Computed values

[PBEsol] Cd₂PbRb₂Se₄ [C2/m, #12], +3% uniaxial deformation along [010], cell otherwise fixed (remark: without LO-TO splitting): maximum zone-center phonon frequency (no LO-TO splitting) = 195 cm^-1
[r2SCAN+D3(BJ)] GePdS₄ [C2/m, #12] (remark: without LO-TO splitting): maximum zone-center phonon frequency (no LO-TO splitting) = 362 cm^-1
[PBEsol] Ag₂CaMg₂ [I4/mmm, #139] (remark: without LO-TO splitting): maximum zone-center phonon frequency (no LO-TO splitting) = 279 cm^-1
[PET-MAD-S 1.6 (machine-learned potential)] L12 Au₃Pt (remark: without LO-TO splitting): maximum zone-center phonon frequency (no LO-TO splitting) = 146 cm^-1
[PBEsol] RbBrF2 [P63/mmc] (remark: without LO-TO splitting): maximum zone-center phonon frequency (no LO-TO splitting) = 508 cm^-1
[r²SCAN] TaP2 [C2/m] (remark: without LO-TO splitting): maximum zone-center phonon frequency (no LO-TO splitting) = 455 cm^-1
[rVV10] Br₂O₄Sr [Ccce, #68], lattice parameters set to SrO₄Cl₂ values (remark: without LO-TO splitting): maximum zone-center phonon frequency (no LO-TO splitting) = 700 cm^-1
[PBEsol] Tl2SnZn2Te4 [C2/m] (remark: without LO-TO splitting): maximum zone-center phonon frequency (no LO-TO splitting) = 177 cm^-1
[optPBE-vdW] AlIn₃NP₃ [Cm, #8] (remark: without LO-TO splitting): maximum zone-center phonon frequency (no LO-TO splitting) = 633 cm^-1
[Stillinger-Weber (force field)] Cd₆S₅Se [Pmm2, #25] (remark: without LO-TO splitting): maximum zone-center phonon frequency (no LO-TO splitting) = 378 cm^-1
[SOGGA] MnRh2Al3 [P4/mmm], on the lattice of MnCo2Al3 (remark: without LO-TO splitting): maximum zone-center phonon frequency (no LO-TO splitting) = 463 cm^-1
[r²SCAN] C₃NSc₅ [P6₃mc, #186], [0001], [11̄00] shear strain component = +3% (remark: without LO-TO splitting): maximum zone-center phonon frequency (no LO-TO splitting) = 700 cm^-1
[PBEsol] Ba3Sr4O7 [Immm], -3.6% uniaxial strain along [001] (remark: without LO-TO splitting): maximum zone-center phonon frequency (no LO-TO splitting) = 440 cm^-1
[HSE06] PbSiSnSr₂ [Pm, #6], (010)-plane biaxial strain: +2.4% (remark: without LO-TO splitting): maximum zone-center phonon frequency (no LO-TO splitting) = 274 cm^-1
[PET-OMAD-S (machine-learned potential)] AlCoCuNb [F4̄3m, #216] (remark: without LO-TO splitting): maximum zone-center phonon frequency (no LO-TO splitting) = 295 cm^-1
[PBEsol] Cs₂I₄Se [I4/mmm, #139] (remark: without LO-TO splitting): maximum zone-center phonon frequency (no LO-TO splitting) = 152 cm^-1
[PBEsol] BaO₃Pd [P6₃mc, #186], [112̄0] axis strained uniaxially by -2.4% (remark: without LO-TO splitting): maximum zone-center phonon frequency (no LO-TO splitting) = 603 cm^-1
[r2SCAN+D3(BJ)] AsCdSe₃ [R3̄, #148], lattice parameters set to CdPSe₃ values (remark: without LO-TO splitting): maximum zone-center phonon frequency (no LO-TO splitting) = 305 cm^-1
[r2SCAN+D3(BJ)] trigonal selenium [P3₁21, #152], [0001], [11̄00] shear strain component = +1.12% (remark: without LO-TO splitting): maximum zone-center phonon frequency (no LO-TO splitting) = 234 cm^-1; vs experimental value: unstrained Se (P3221): highest zone-centre phonon = 237 cm⁻¹ (Raman-active A1 mode)
[r²SCAN] Cu3Co [R-3m] (remark: without LO-TO splitting): maximum zone-center phonon frequency (no LO-TO splitting) = 278 cm^-1
[HSE12s] AlZn₃ [R3̄m, #166] (remark: without LO-TO splitting): maximum zone-center phonon frequency (no LO-TO splitting) = 252 cm^-1
[PBEsol] C₂InKO₆ [R3̄, #148] (remark: without LO-TO splitting): maximum zone-center phonon frequency (no LO-TO splitting) = 1397 cm^-1
[PBEsol] CsNdO2 [R-3m] (remark: doubtful: the run may have ended in a false, metastable or unconverged electronic or spin state; without LO-TO splitting): maximum zone-center phonon frequency (no LO-TO splitting) = 418 cm^-1
[PET-MAD-S 1.6 (machine-learned potential)] Ge₃MoSiTi [C2, #5] (remark: without LO-TO splitting): maximum zone-center phonon frequency (no LO-TO splitting) = 337 cm^-1